| formula | space group | case | method | remark | result | experimental value |
|---|---|---|---|---|---|---|
| Sr$_{2}$GeCrO$_{6}$ | P$\bar{3}$m1 | - | GGA-PBEsol | - | volume per atom 12.4 Å^3/atom | - |
| Zn$_{2}$SnSiO$_{6}$ | R3 | - | r2SCAN meta-GGA | doubtful | directional harmonic mean hole mass ⟨1/m$_{h}$*⟩⁻¹ 2.131 m₀ | - |
| Pb2SnTiO6 | Pmm2 | - | GGA-PBE | - | electron effective mass m* 0.81 m₀ | - |
| TaNbMo$_{2}$Ir$_{4}$Si$_{4}$ | Pm | (001) biaxial strain, ε = -1.6% | GGA-PBEsol | - | volume per atom 14.0 Å^3/atom | - |
| RhPd$_{2}$Ni | Pmm2 | in the CoPd$_{2}$Ni lattice | GGA-PBEsol | - | average DOS within approximately ±0.2 eV of the Fermi level 1.732 states/eV per atom; average Fermi velocity 2.273 10⁵ m/s; spin polarisation near the Fermi level -7.53 %; max. atomic spin moment m$_{s}$ 0.501 μ_B | - |
| BaCuRuAs$_{2}$ | I$\bar{4}$m2 | (001) in-plane biaxial strain of +1.5%, no out-of-plane cell relaxation | r2SCAN meta-GGA | - | average DOS within approximately ±0.2 eV of the Fermi level 0.671 states/eV per atom; average in-plane normal stress (+ tensile, − compressive) 2.333 GPa | - |
| Ge$_{3}$SO$_{6}$ | Cmcm | under 2 GPa | DFT-LDA | - | volume per atom 13.3 Å^3/atom | - |
| BaNiCu$_{9}$P$_{4}$ | C2/m | - | GGA-PBE | - | E$_{form}$ -0.27 eV atom⁻¹ | - |
| Ta6MnCoC8 | C2/m | - | MACE-MPA-0 (machine-learned potential) | without LO-TO splitting | highest phonon wavenumber at q = 0 (without LO–TO splitting) 881 cm^-1 | - |
| SnGeO$_{4}$ | Cmmm | +0.75% uniaxial deformation along [010] | GGA-PBE | - | lowest ω$_{opt}$(Γ) (< 0 if imaginary) 121.5 cm^-1 | - |
| PtNi$_{3}$SiGe$_{3}$ | Pm | - | MACE-MPA-0 (machine-learned potential) | - | lowest ω$_{opt}$(Γ) (< 0 if imaginary) 83.05 cm^-1 | - |
| ZnSnO$_{2}$ | P4mm | under 6 GPa | rev-vdW-DF2 | - | lowest ω$_{opt}$(Γ) (< 0 if imaginary) 147.8 cm^-1 | - |
| K3ClI2 | P-3m1 | +2.4% biaxial strain in the (11-20) plane | GGA-PBEsol | - | volume per atom 39.5 Å^3/atom | - |
| Ta$_{3}$Ir$_{2}$Co$_{6}$Al | Cm | - | GGA-PBEsol | - | shortest Ta–X distance (X in the first shell) 2.477 Å; first-shell Ta bond distance (max.) 3.174 Å | - |
| HfNi$_{2}$Si$_{2}$ | I4/mmm | (001) biaxial strain, ε = +0.8% | GGA-PBE | - | volume per atom 13.7 Å^3/atom | - |
| ZrTe$_{2}$ | P$\bar{3}$m1 | under 2 GPa | DFT-LDA | - | average DOS within approximately ±0.2 eV of the Fermi level 0.347 states/eV per atom; average Fermi velocity 5.856 10⁵ m/s | - |
| Ga$_{3}$NPAs | P3m1 | - | GGA-PBE | - | average DOS within approximately ±0.2 eV of the Fermi level 0.087 states/eV per atom | - |
| As$_{4}$Se$_{3}$S$_{3}$ | - | ultrathin sheet, +2% uniaxial strain along the shortest lattice vector, other dimensions fixed | GGA-PBE | - | E$_{strain}$ -0.003 meV/atom; 2D uniaxial stress σ (positive in tension) 0.117 N/m | - |
| InAl$_{3}$P$_{2}$As$_{2}$ | Pmm2 | - | BLYP | - | volume per atom 24.9 Å^3/atom | - |
| bcc Fe | Im-3m | - | RPBE | - | volume per atom 11.8 Å^3/atom | volume 11.84 Å³/atom (diffraction) |
| MnFeCo$_{2}$Ni$_{4}$ | Pmm2 | uniaxially strained by +1% along [001], zero transverse strain | GGA-PBEsol | - | theoretical VBM–CBM gap 0.00 eV | - |
| GaAlP2 | R3m | R3m order with 50% unlike pairs | GGA-PBE | - | energy relative to the R3m ordering with 25% unlike pairs 1.080 meV/atom | - |
| SnGe$_{3}$Si | R3m | - | DFT-LDA | - | unit-cell parameter a 4.066 Å; c-axis lattice parameter 49.94 Å; density 5.082 g/cm3; average distance from each atom to its closest neighbor 2.452 Å | - |
| MnFeNi6 | P4/mmm | -0.75% biaxial strain in the (110) plane | GGA-PBEsol | - | strain component in the direction normal to (110) 0.500 % | - |